Calculated properties

[DFT-PBEsol] PbAuAs (P2₁3) (remark: without LO-TO splitting): top zone-centre optical mode = 183 cm-1
[Stillinger-Weber (force field)] tungsten disulfide (WS₂), atomically thin sheet, +1% biaxial strain in its plane (remark: without LO-TO splitting): top zone-centre optical mode = 487 cm-1
[CHGNet 0.3.0+D3(BJ) (machine-learned potential)] CO2 (Pbcn), at 3 GPa (remark: without LO-TO splitting): top zone-centre optical mode = 2363 cm-1 [measured: CO2 (alpha-CO2 (cubic), Pa-3): highest zone-centre phonon 2344 cm⁻¹ (film, 65 K, infrared transmission spectroscopy)]
[EAM (force field)] Ni₄Pt₃Co (P4/mmm) (remark: without LO-TO splitting): top zone-centre optical mode = 287 cm-1
[PET-OMat-S (machine-learned potential)] BaNbP2 (R-3m) (remark: without LO-TO splitting): top zone-centre optical mode = 329 cm-1
[PET-OMat-S (machine-learned potential)] CoMo₄Nb (F4̄3m) (remark: not the ground state; without LO-TO splitting): top zone-centre optical mode = 318 cm-1
[r2SCAN+D3(BJ)] C₃H₅NTe₂ (P1̄) (remark: without LO-TO splitting): top zone-centre optical mode = 3213 cm-1
[CHGNet 0.3.0 (machine-learned potential)] CrGd₂O₆ (I4̄2m) (remark: without LO-TO splitting): top zone-centre optical mode = 857 cm-1
[MACE-MPA-0 (machine-learned potential)] Hg₅MgS₃Te₃ (P3m1) (remark: without LO-TO splitting): top zone-centre optical mode = 306 cm-1
[DFT-PBEsol] InSbCl6 (C2/m) (remark: without LO-TO splitting): top zone-centre optical mode = 295 cm-1
[SevenNet-l3i5 (machine-learned potential)] Ag₄Au₃ (Immm) (remark: without LO-TO splitting): top zone-centre optical mode = 145 cm-1
[MACE-MPA-0 (machine-learned potential)] NbHf₂TiO₈ (C222) (remark: without LO-TO splitting): top zone-centre optical mode = 691 cm-1
[MACE-MPA-0 (machine-learned potential)] CsGeSbBr₆ (P312) (remark: without LO-TO splitting): top zone-centre optical mode = 195 cm-1
[DFT (LDA)] AlCoRuNb (Pmmm) (remark: without LO-TO splitting): top zone-centre optical mode = 380 cm-1
[DFT (LDA)] Au₇Zr (Fm3̄m) (remark: without LO-TO splitting): top zone-centre optical mode = 181 cm-1
[DFT-PBEsol] CdMgCs₄Si₂ (C2/m) (remark: without LO-TO splitting): top zone-centre optical mode = 363 cm-1
[PET-MAD-S 1.6 (machine-learned potential)] Ag2CdSiSe4 (I-42m) (remark: without LO-TO splitting): top zone-centre optical mode = 399 cm-1
[PET-OMAD-S+D3(BJ) (machine-learned potential)] Hf3SnS5Se3 (P3m1) (remark: without LO-TO splitting): top zone-centre optical mode = 326 cm-1
[MACE-MPA-0 (machine-learned potential)] PtRu₂Ti₃ (P4/mmm) (remark: without LO-TO splitting): top zone-centre optical mode = 276 cm-1
[PET-OMat-S (machine-learned potential)] Au₂GeSe₃ (Imm2) (remark: without LO-TO splitting): top zone-centre optical mode = 225 cm-1
[CHGNet 0.3.0 (machine-learned potential)] NiLaO₆I (P312) (remark: without LO-TO splitting): top zone-centre optical mode = 641 cm-1
[SevenNet-l3i5 (machine-learned potential)] SrS4 (C2/c) (remark: without LO-TO splitting): top zone-centre optical mode = 481 cm-1
[DFT-PBEsol] RhBaO₆Br (P312) (remark: without LO-TO splitting): top zone-centre optical mode = 673 cm-1
[MACE-MPA-0 (machine-learned potential)] VNb₃O₆ (P6₃22) (remark: without LO-TO splitting): top zone-centre optical mode = 585 cm-1